{"formula": "KRbMg3GeP4", "sg": "P2, no. 3", "xc": "PBEsol", "remark": "doubtful", "static dielectric constant": 14.3}
{"formula": "BaPb2V6O18", "sg": "C2, no. 5", "xc": "PBEsol", "static dielectric constant": 17.7}
{"formula": "Mg2SnO4", "sg": "Cmc21, no. 36", "case": "5 GPa", "experiment": "Mg2SnO4 (alloy, Fd-3m) at ambient pressure: static permittivity = 7.6 (microwave cavity)", "xc": "r2SCAN", "static dielectric constant": 14.0}
{"formula": "ordered Sn0.25Ge0.5Si0.25O2", "sg": "P-4, no. 81", "xc": "r2SCAN", "static dielectric constant": 5.4}
{"formula": "ordered Cd0.75Zn0.25Se", "sg": "Cm, no. 8", "xc": "PBEsol", "remark": "doubtful", "static dielectric constant": 11.0}
{"formula": "Li6Cl2IBr3", "sg": "P1, no. 1", "xc": "PBEsol", "static dielectric constant": 4.9}
{"formula": "KNbS3", "sg": "R-3, no. 148", "xc": "r²SCAN+D3(BJ)", "static dielectric constant": 12.5}
{"formula": "rhombohedral KNbO3", "sg": "R3m", "case": "-2% biaxial strain in the (0001) plane", "experiment": "unstrained KNbO3 (Amm2): static permittivity = 1000 (component associated with r42)", "xc": "r2SCAN", "static dielectric constant": 40.8}
{"formula": "Ba2ReH7", "sg": "Cm, no. 8", "case": "-0.8% biaxial strain parallel to (001)", "xc": "PBEsol", "static dielectric constant": 11.8}
{"formula": "Mg2GeO4", "sg": "Imma", "case": "at 4 GPa", "xc": "r2SCAN", "static dielectric constant": 7.8}
{"formula": "Sr3Al2P4", "sg": "C2/c, no. 15", "xc": "PBEsol", "remark": "doubtful", "static dielectric constant": 16.7}
{"formula": "CaSnN2", "sg": "P4/nmm, no. 129", "xc": "PBEsol", "remark": "doubtful: two programs disagree under PBEsol", "static dielectric constant": 87.9}